Computed values

According to N12-SX, Ba₂SSe (R3̄m) (-2.4% [0001] uniaxial strain) has a calculated bandgap energy of 3.0 eV.
At the hybrid DFT (HSE06) level, Ba₄SbP (P4/mmm) (same cell size and shape as Ba₄AsP) shows a calculated bandgap energy of 0.0 eV.
According to hybrid DFT (HSE06), KFrI₂ (R3̄m) (under biaxial strain of +3% in the (0001) plane, other dimensions fixed) has a calculated bandgap energy of 4.5 eV.
At the hybrid DFT (HSE06) level, InPdMg₄ (I422) shows a calculated bandgap energy of 0.0 eV.
According to DFT-PBEsol, AlTi₃N (P4/mbm) has a calculated bandgap energy of 0.0 eV.
At the r2SCAN-L level, SnPd₂Cu (Fm3̄m) (same cell size and shape as HfPd₂Sn) shows a calculated bandgap energy of 0.0 eV.
At the hybrid DFT (HSE06) level, A15 SnV₃ (-1.5% strain along the [110] axis, no transverse cell relaxation) shows a calculated bandgap energy of 0.0 eV. Experimentally, unstrained SnV3 (Pm-3n) has a band gap of 0 eV (a metal, no gap).
According to PBEsol+SOC, ScHf₃P₄ (P3m1) has a calculated bandgap energy of 0.0 eV.